Q: What does DFT-r2SCAN give for Zn at the Si position (Zn(Si)) (9-fold site) in pentatantalum trisilicide (Fmmm) (substitution level 1/12) (remark: doubtful)?
A: The substitution energy is 1.11 eV.

Task: estimate the DFT-HSE06 result for a (100)-oriented surface of barium metaniobate (Pbam) (slab thickness = 12.1 Å).
Answer: mean distance to the nearest neighbour 1.970 Å, distance between the film's outermost nuclei 11.33 Å and shortest distance between two atoms 1.784 Å

Q: What does SG4 give for a (100)-oriented surface of GeS2SiY4 (I-4m2) (slab thickness = 14.1 Å)?
A: The work function is 3.62 eV.

Q: What does DFT-PBEsol give for a (111) film of Cr2Pt6B (about 14 Å thick (on the ordered crystal's own axes), with W for the outermost Cr)?
A: The net moment is 0.62 μB/atom.

Q: What does N12 give for a (010)-oriented surface of ordered LaGa0.5Al2.5 (Amm2) (slab thickness = 6.6 Å)?
A: The work function is 3.09 eV.

Task: estimate the DFT-HSE06 result for Sr2CaIn4O9 (R32).
Answer: density 5.884 g/cm³, mean distance to the nearest neighbour 2.200 Å, lattice constant a 5.743 Å, lattice constant c 24.26 Å, mean distance from Sr to its 3 nearest neighbours 2.487 Å and mean distance from Ca to its 3 nearest neighbours 2.262 Å

Q: What does DFT-r2SCAN give for a (110)-oriented surface of Fe3LaTa2 (P4/mmm) (slab thickness = 10.7 Å)?
A: The net moment is 0.60 μB/atom.

Q: What does SOGGA give for Se at the S position (Se(S)) (next to 1 Ag and 3 Ni) in AgNi6S8 (R-3) (substitution level 1/16) (remark: doubtful: it includes the strain energy of another functional's geometry)?
A: The substitution energy is 0.31 eV.

Q: What does r2SCAN+SOC give for the (010) surface of HfPt3Pd4 (Immm) (6.0 Å film)?
A: The density of states within about 0.2 eV of the Fermi level is 0.911 states/eV per atom.

Task: estimate the DFT-HSE06 result for a (11-20)-oriented surface of CHfNTa (R-3m) (slab thickness = 7.9 Å).
Answer: calculated band gap 0.00 eV

Q: What does DFT-PBEsol give for the (110) surface of YZrCo2 (P4/mmm) (6.8 Å film)?
A: The calculated band gap is 0.00 eV.

Task: estimate the sX-LDA result for the (010) surface of AgZnInSe3 (Cm) (8.3 Å film).
Answer: calculated band gap 1.97 eV

Q: What does SevenNet-l3i5 (machine-learned potential) give for Co2Cu2Ni3Ru (C2/m)?
A: The bulk modulus is 222 GPa.

Task: estimate the MACE-MPA-0 (machine-learned potential) result for CdCs2F6Ni (Fm-3m) (remark: not the ground state).
Answer: bulk modulus 55 GPa

Q: What does DFT-HSE06 give for a (110)-oriented surface of lead diselenide (Pa-3) (slab thickness = 5.1 Å)?
A: The electron affinity is 3.30 eV.

Task: estimate the BEEF-vdW result for a (10-10)-oriented surface of Au7Cu2 (P-62m) (slab thickness = 20.0 Å) (remark: doubtful: it includes the strain energy of another functional's geometry).
Answer: surface energy 0.91 J/m2

Q: What does DFT-r2SCAN give for a (110)-oriented surface of K2PRb (Fm-3m) (slab thickness = 8.4 Å)?
A: The electron affinity is 2.18 eV.

Q: What does mTASK give for Cd4O2SSe (I-4)?
A: The mean electron mass is 0.16 m_e.

Q: What does HSEsol give for a (010)-oriented surface of ordered Cs0.4Li0.6At (C2/m) (slab thickness = 4.8 Å)?
A: The calculated smallest direct gap is 4.380 eV.

Task: estimate the DFT-HSE06 result for Ru at the Ca position (Ru(Ca)) in cubic pyrochlore calcium pyroniobate (substitution level 1/8).
Answer: calculated widest gap near the Fermi level 1.361 eV, calculated gap between filled and empty levels 1.361 eV, net spin moment of the cell 4 μB and largest spin moment on one atom 2.633 μB
When undoped Ca2Nb2O7 (phase not stated) is measured, the band gap is 4.3 eV (powder).

Task: estimate the HISS result for Te at the Se position (Te(Se)) in AsSe3Y4 (Pm-3m) (substitution level 1/12).
Answer: density of states within about 0.4 eV of the Fermi level 0.379 states/eV per atom

Task: estimate the DFT-r2SCAN result for a (111)-oriented surface of BCo6Sn2 (Fm-3m) (slab thickness = 4.3 Å) (remark: doubtful).
Answer: net moment 1.06 μB/atom

Task: estimate the DFT-r2SCAN result for the (010) surface of CuTiGe (Pnma) (7.6 Å film).
Answer: work function 4.37 eV

Q: What does DFT-r2SCAN give for Ag2BeSe4Sn (I-4)?
A: The mean electron mass is 0.12 m_e.

Q: What does TM give for Pb substituting for Si in chalcopyrite ZnSiP2 (I-42d) (1 in 8) (remark: doubtful: it includes the strain energy of another functional's geometry)?
A: The substitution energy is 1.87 eV.

Q: What does LDA+SOC give for Al at the Au position (Al(Au)) in Au4Ti (I4/m) (with 25% aluminum) (remark: doubtful: the average over energy may be far from the value at the Fermi level itself, and can even change the other way)?
A: The density of states within about 0.4 eV of the Fermi level is 0.641 states/eV per atom.

Task: estimate the DFT-r2SCAN result for a (100)-oriented surface of Cu5Ni2Pt (I4/mmm) (slab thickness = 7.2 Å).
Answer: calculated band gap 0.00 eV

Q: What does DFT-PBEsol give for neutral interstitial H (H(i)) in FH2MgRb (P4/mmm) (40 atoms per supercell, pure elements as reference)?
A: The defect formation energy is 2.32 eV.

Task: estimate the HSE12+SOC result for In3Al2P5 (C2/m).
Answer: calculated band gap 0.00 eV
Experimentally, In3Al2P5 (alloy, P63mc) has a band gap of 2.23 eV (nanostructure, 300 K, photoluminescence).

Q: What does DFT-HSE06 give for a neutral Ti interstitial in MgHfTi2O7 (C2) (33-atom cell) (remark: doubtful: two programs disagree under PBEsol)?
A: The calculated widest gap near the Fermi level is 2.791 eV and the net spin moment of the cell is 4 μB.

Q: What does DFT-PBEsol give for Al at the Sn position (Al(Sn)) in MgPbS3Sn (P3m1) (substitution level 1/4)?
A: The substitution energy is -0.15 eV.

Q: What does OFR2 give for a (101)-oriented surface of PtRh4Ti5 (P4/mmm) (slab thickness = 11.4 Å)?
A: The work function is 3.98 eV.